DFT results

NaIrTe2 [P-3m1] by HSE06 (remark: without LO-TO splitting) => ω<sub>max</sub>(Γ) 192 1/cm
orthorhombic Al<sub>5</sub>P<sub>2</sub>As<sub>2</sub>Sb [Imm2], at 6 GPa by PBEsol (remark: without LO-TO splitting) => ω<sub>max</sub>(Γ) 454 1/cm
rhombohedral ZnCrF<sub>6</sub> [R-3], +2.4% uniaxial strain along [0001], other dimensions held by PBEsol (remark: without LO-TO splitting) => ω<sub>max</sub>(Γ) 622 1/cm
trigonal La<sub>3</sub>Te<sub>2</sub>S [P-3m1] by HSE06 (remark: without LO-TO splitting) => ω<sub>max</sub>(Γ) 253 1/cm
tetragonal TaPd<sub>2</sub>Ni [P4/mmm], -1.2% biaxial strain in the (001) plane by r2SCAN (remark: without LO-TO splitting) => ω<sub>max</sub>(Γ) 234 1/cm
hexagonal Ti<sub>3</sub>N [P6<sub>3</sub>22] by PET-OMat-S (machine-learned potential) (remark: without LO-TO splitting) => ω<sub>max</sub>(Γ) 580 1/cm
rhombohedral Ta<sub>2</sub>W<sub>4</sub>Ti [R-3m] by EAM (force field) (remark: without LO-TO splitting) => ω<sub>max</sub>(Γ) 263 1/cm
Mn7S3Te4 [Imm2], on the lattice of Zn7S3Te4 by MACE-MPA-0 (machine-learned potential) (remark: without LO-TO splitting) => ω<sub>max</sub>(Γ) 314 1/cm
hexagonal LuHAt<sub>2</sub> [P6<sub>3</sub>/mmc], at 4 GPa by rVV10 (remark: without LO-TO splitting) => ω<sub>max</sub>(Γ) 897 1/cm
zinc-blende BeS [F-43m], at 1.5 GPa by r2SCAN (remark: without LO-TO splitting) => ω<sub>max</sub>(Γ) 576 1/cm
La2YMg [Pmmm] by PBEsol (remark: without LO-TO splitting) => ω<sub>max</sub>(Γ) 194 1/cm
orthorhombic silicon carbide (SiC) [Cmmm] by rev-vdW-DF2 (remark: without LO-TO splitting) => ω<sub>max</sub>(Γ) 1411 1/cm; vs expt.: SiC (3-layer polytype, F-43m): highest zone-centre phonon = 795 cm⁻¹ (Raman)